Computed values

According to PET-MAD-S 1.6 (machine-learned potential), intermetallic CaTlBi [F-43m] has a ΔE_f of -0.32 eV atom⁻¹. At the LDA level, In4GaP5 [Cm] shows a minimum first-shell coordination distance d_min of In of 2.512 Å and a first-shell In bond distance (max.) of 2.533 Å. According to PBEsol, a 2D sheet of tantalum tungsten sulfide TaWS4 has a lattice parameter a of 3.231 Å, a length of lattice vector b of 5.612 Å, an avg. NN distance r_NN of 2.414 Å, a thickness d from the bottommost to the topmost atom of 3.121 Å, a minimum first-shell coordination distance d_min of S of 2.408 Å and a first-shell S bond distance (max.) of 2.455 Å. According to MACE-MPA-0 (machine-learned potential), spinel cadmium aluminate [Fd-3m] (+1.6% strain applied along the [001] axis) has an E_strained − E_unstrained of 0.740 meV atom⁻¹ and a longitudinal stress in uniaxial tension (+) or compression (−) of 1.406 GPa. At the LDA level, InF3 [Pm-3m] (-3.6% biaxial strain in the (001) plane, other dimensions held) (remark: doubtful) shows a harmonic mean of the directional hole effective masses of 2.886 m₀. According to PBEsol, cubic perovskite potassium magnesium hydride (+0.75% (001) biaxial strain) has a ρ_calc of 1.744 g/cm3, an avg. NN distance r_NN of 2.153 Å, a minimum first-shell coordination distance d_min of H of 1.977 Å, a first-shell H bond distance (max.) of 2.000 Å and a lattice strain Δd/d_0 of the (001) planes of -0.379 %. Experiment gives Pb2SiO4 (phase not stated) a formation enthalpy of -312.7 kcal/mol (298 K). According to PBE, Pb2SiO4 (lead orthosilicate) [I4/mmm] has a ΔE_f of -1.62 eV atom⁻¹. At the SevenNet-0 (machine-learned potential) level, Ru4GeSi3 [R3] shows a G_H of 37.04 GPa, a Hill-averaged Young's modulus of 87.61 GPa, a C11 of 99.60 GPa, a C12 of 21.00 GPa, a C13 of 12.81 GPa and a C33 of 122.2 GPa. According to TPSS, the cadmium zinc oxide CdZn3O4 [Amm2] has a harmonic mean of the directional hole effective masses of 0.261 m₀. In the lab, Pt (Fm-3m) shows a volume of 15.09 Å³/atom (diffraction). According to LDA, bcc platinum has a cell volume per atom of 14.9 Å^3/atom. In the lab, CuCl (F-43m) shows a band gap of 3.4 eV (0 K). At the PBE level, zinc-blende copper(I) chloride shows a computed minimum direct energy gap of 0.516 eV. At the MACE-MPA-0 (machine-learned potential) level, ZnAl [Cm] (+0.5% biaxial strain in the (001) plane) shows a cell volume per atom of 16.0 Å^3/atom. At the SevenNet-0 (machine-learned potential) level, intermetallic Co2AgCu [R3m] (remark: without LO-TO splitting) shows a highest Γ-point phonon frequency of 279 cm^-1. According to PW91, YPbPS [P4/mmm] (-4.5% biaxial strain in the (001) plane, other dimensions held) has an E_strained − E_unstrained of 72.75 meV atom⁻¹ and an average in-plane stress (σ_xx + σ_yy)/2 (tensile > 0) of -11.72 GPa. According to PET-MAD-S 1.6 (machine-learned potential), Be [P63/mmc] (+1.6% biaxial strain in the (0001) plane, other dimensions held) (remark: without LO-TO splitting) has a highest Γ-point phonon frequency of 656 cm^-1. At the EAM (force field) level, intermetallic CoNi3Cu8 [Pm-3m] (-3.6% (110) biaxial strain) shows a cell volume per atom of 14.0 Å^3/atom.